Simulation summary

Crystal & Space group & System & Functional & Remark & Result & measured \\
\hline
TaPtTe5 & Cmcm, #63 & under biaxial strain of +1.5% in the (010) plane & r²SCAN+D3(BJ) & - & longest center-to-vertex distance in the Ta coordination polyhedron 2.969 Å; perpendicular strain ε⊥ along the (010) normal -0.988 % & - \\
CdZn3S2Se2 & Cmm2, #35 & fixed PbZn3S2Se2 cell & PBEsol & - & transverse acoustic velocity vT in polycrystalline form 2.188 km s⁻¹; Debye temperature ΘD from the average sound velocity 254.8 K & - \\
Sr3Pd3Ga2Sn & Amm2, #38 & - & PBEsol & - & DOS near EF (about ±0.4 eV) 0.493 states/eV per atom & - \\
UHg2 & P6/mmm, #191 & - & PET-OMat-S (machine-learned potential) & - & cell volume per atom 23.4 Å³/atom & volume = 23.00 Å³/atom (diffraction) \\
WO3 & P21/c & - & PBEsol & - & cell volume per atom 13.5 Å³/atom & WO3 (P4/nmm): volume = 13.83 Å³/atom (diffraction) \\
HfTiNbSn & P4mm & +0.8% biaxial strain in the (001) plane & PBEsol & - & DOS near EF (about ±0.2 eV) 0.716 states/eV per atom; mean carrier speed at the Fermi energy 3.592 10⁵ m/s; ΔE vs. the undeformed cell 1.328 meV/atom; mean in-plane stress σ∥ (positive = tensile) 1.557 GPa & - \\
TaV6 & I4/mmm, #139 & fixed TaNb6 cell & r²SCAN & - & computed VBM–CBM gap 0.00 eV & - \\
VCo3 & P6_3/mmc, #194 & +3% (0001) biaxial strain, out-of-plane dimension fixed & MEAM (force field) & - & ΔE vs. the undeformed cell 24.48 meV/atom; mean in-plane stress σ∥ (positive = tensile) 10.82 GPa & - \\
LaAlRu2O6 & R3, #146 & - & PBEsol+DMFT & - & computed VBM–CBM gap 0.00 eV & - \\
MgV2S4 & Imm2, #44 & at p = 4 GPa & LDA & - & cell volume per atom 15.5 Å³/atom & - \\
CaAuGa6 & P4/mmm, #123 & at p = 10 GPa & r²SCAN & - & unit-cell parameter a 4.131 Å; unit-cell parameter c 8.159 Å; ρ_calc 7.818 g/cm3; average nearest-neighbor distance 2.547 Å; shortest Ca–X distance (X in the first shell) 3.148 Å; longest center-to-vertex distance in the Ca coordination polyhedron 3.296 Å & - \\
Cs4CdSc2Cl12 & R-3m, #166 & - & PET-OMAD-S (machine-learned potential) & - & cell volume per atom 28.9 Å³/atom & - \\
SiC & I-4, #82 & - & r²SCAN & - & ρ_calc 3.089 g/cm3; average nearest-neighbor distance 1.797 Å; unit-cell parameter a 6.968 Å; unit-cell parameter c 4.439 Å; C-site bond length averaged over the 4 nearest neighbours 1.822 Å & SiC (2H, P63mc): density = 3.214 g/cm³ \\
Ca2HfTiO6 & P4/mbm, #127 & - & HSE06 & - & computed VBM–CBM gap 3.76 eV & - \\
CH3Cl3Sn & Pnma, #62 & at p = 2 GPa & LDA & doubtful & mh* (harmonic average over directions) 1.580 m_0 & - \\
C6H4Br2O2Se & Pc & at 1 GPa & HSE06+D3(BJ) & - & computed VBM–CBM gap 3.98 eV & - \\